DFT results

1. (230) Li2HgSnSe4 surface (Pmn21, no. 31): r²SCAN+rVV10 surface energy 0.34 J/m²
2. VSbP (P1): r²SCAN+rVV10 largest atomic moment 1.06 μB, magnetisation 0.02 T, size of the spin polarisation at Fermi level 7 %, lead of parallel spins over the best other order 44 meV per magnetic atom
3. Mn6PtSi (P-6m2): r2SCAN bulk modulus 98 GPa
4. Nb2N3 (P-4m2, no. 115): r2SCAN bulk modulus 330 GPa [experiment: Nb2N3 (Pnma): bulk modulus 300 GPa (compression in a diamond anvil cell)]
5. AgAuS (P21/m, no. 11): r²SCAN+rVV10 bulk modulus 42 GPa
6. ReCoCu2AuGe (Cm): r2SCAN formation energy 0.03 eV per atom
7. Ta2OsSi (P42/n, no. 86): r2SCAN volume 15.7 Å³ per atom
8. V5S6 (P6322): r2SCAN calculated band gap 0.00 eV
9. NaV4O8 (C2/m, no. 12): r²SCAN+U density 4.20 g/cm³, energy above competing phases 13 meV/atom, states at Fermi level 0.13 per eV per atom
10. CuFeRh2O5 (P63/mmc, no. 194): r²SCAN+U formation energy -1.10 eV per atom
11. LiTa3Ir3AlSn2 (Imm2, no. 44): r2SCAN formation energy -0.67 eV per atom
12. CuScS2 (P3m1, no. 156): r2SCAN formation energy -1.49 eV per atom
13. MnPdSb6 (C2/m, no. 12): r²SCAN+rVV10 density 7.03 g/cm³, energy above competing phases 33 meV/atom, cohesive energy 3.24 eV/atom, states at Fermi level 0.43 per eV per atom
14. Cs2SiH6 (Fm-3m, no. 225): r2SCAN density 3.21 g/cm³, energy above competing phases -111 meV/atom, cohesive energy 2.51 eV/atom
15. Ir2PdGe (Cm, no. 8): r2SCAN volume 14.9 Å³ per atom
16. TaRhZn (P4/nmm, no. 129): r2SCAN density 12.79 g/cm³, energy above competing phases 138 meV/atom, cohesive energy 5.30 eV/atom, states at Fermi level 0.61 per eV per atom
17. SrFe5OsO11 (P63mc, no. 186), transition: Curie: HSE06 fit to orders, Monte Carlo Curie temperature by the fit to orders in HSE06 593 K
18. ReSiO4 (C2/m, no. 12): HSE06 volume 9.3 Å³ per atom
19. NiSn2O5 (P63/mmc, no. 194): r²SCAN+U+rVV10 largest atomic moment 1.65 μB, magnetisation 0.00 T, size of the spin polarisation at Fermi level 0.00 %, lead of parallel spins over the best other order -73 meV per magnetic atom
20. Ag3Ga2P3 (P-4, no. 81): r²SCAN+rVV10 volume 19.1 Å³ per atom
21. Nb5Fe4Pd (C2/m, no. 12): r2SCAN formation energy -0.05 eV per atom
22. SrNiC (I4/mmm, no. 139): r2SCAN calculated band gap 0.25 eV
23. Y3Rh2Sb3 (P21/m), (101) surface: r2SCAN work function 3.43 eV
24. ThCr2Si2-type BaRu2As2: r2SCAN net magnetic moment 0.00 μB per atom